formula & symmetry & case & experiment & functional & remark & result \\
\hline
Ca$_{4}$Ag$_{3}$Ge & R-3m & - & - & MS0 & - & electronic density of states near the Fermi level (within about 0.2 eV) 0.419 states/eV per atom \\
Ti$_{3}$Nb$_{2}$Ru$_{3}$ & Cmmm & +3% shear strain between [010] and [100] & - & r²SCAN & - & electronic density of states near the Fermi level (within about 0.2 eV) 0.704 states/eV per atom; energy difference ΔE with respect to the unstrained lattice 2.887 meV/atom; shear stress component 2.025 GPa \\
MnPt5Sb & P4/mmm & on the lattice of MnCu5Sb & - & r²SCAN & - & electronic density of states near the Fermi level (within about 0.2 eV) 0.349 states/eV per atom; spin polarization P close to the Fermi level 33.62 %; largest atomic spin magnetic moment 3.930 Bohr magnetons; M$_{orb}$ for the most magnetic atomic species 0.035 Bohr magnetons \\
VSi$_{4}$C$_{5}$ & R3m & - & - & PBEsol+SOC & - & electronic density of states near the Fermi level (within about 0.2 eV) 0.236 states/eV per atom; largest atomic spin magnetic moment 0.366 Bohr magnetons; highest atom-resolved orbital moment m$_{L}$ in absolute value 0.005 Bohr magnetons \\
IrRhGe$_{4}$ & P4/mmm & - & - & r²SCAN & - & electronic density of states near the Fermi level (within about 0.2 eV) 0.382 states/eV per atom \\
TiMo4Cu & F-43m & - & - & GGA-PBEsol & - & electronic density of states near the Fermi level (within about 0.2 eV) 1.246 states/eV per atom; G$_{Hill}$ 61.92 GPa; E$_{VRH}$ 168.0 GPa; elastic stiffness c11 249.3 GPa; elastic stiffness c12 168.7 GPa; elastic stiffness c44 82.56 GPa \\
ordered SnSe$_{0.5}$Te$_{0.5}$ & Pmn2$_{1}$ & on the lattice of Ge2SeTe & - & rev-vdW-DF2 & - & electronic density of states near the Fermi level (within about 0.2 eV) 0.089 states/eV per atom \\
Ir2SnPb7 & Cm & - & - & r2SCAN-L & - & electronic density of states near the Fermi level (within about 0.2 eV) 0.427 states/eV per atom \\
Co$_{2}$Ga$_{2}$Se$_{5}$ & P-3m1 & at 4.5 GPa & - & rVV10 & doubtful & electronic density of states near the Fermi level (within about 0.2 eV) 0.271 states/eV per atom \\
TaV$_{7}$ & I4/mmm & - & - & HISS & - & electronic density of states near the Fermi level (within about 0.2 eV) 1.056 states/eV per atom \\
CoPt$_{2}$Ni$_{5}$ & I4/mmm & +1.5% uniaxial strain along [001] & - & OFR2 & - & electronic density of states near the Fermi level (within about 0.2 eV) 1.170 states/eV per atom; spin polarization P close to the Fermi level -66.82 %; largest atomic spin magnetic moment 1.948 Bohr magnetons \\
L12 Fe3Ga & Pm-3m & +1.5% uniaxial strain along [111] & unstrained Fe3Ga (Fm-3m): ordered moment 2.5 μB (for Fe) & PBEsol+SOC & - & electronic density of states near the Fermi level (within about 0.2 eV) 0.558 states/eV per atom; largest atomic spin magnetic moment 2.318 Bohr magnetons; highest atom-resolved orbital moment m$_{L}$ in absolute value 0.060 Bohr magnetons \\
Cu$_{5}$Si & C2/m & on the lattice of Cu5Ge & - & r²SCAN & - & electronic density of states near the Fermi level (within about 0.2 eV) 0.281 states/eV per atom \\
RuCo$_{4}$Ni$_{5}$ & P3m1 & - & - & HSE & - & electronic density of states near the Fermi level (within about 0.2 eV) 0.414 states/eV per atom; spin polarization P close to the Fermi level -28.03 %; largest atomic spin magnetic moment 2.085 Bohr magnetons \\
Fe$_{5}$Ga & C2/m & spins ferromagnetic & - & r²SCAN & - & electronic density of states near the Fermi level (within about 0.2 eV) 0.482 states/eV per atom; spin polarization P close to the Fermi level -23.64 %; largest atomic spin magnetic moment 2.734 Bohr magnetons \\
LaAgAsF & P4/nmm & - & - & WC & - & electronic density of states near the Fermi level (within about 0.2 eV) 0.027 states/eV per atom \\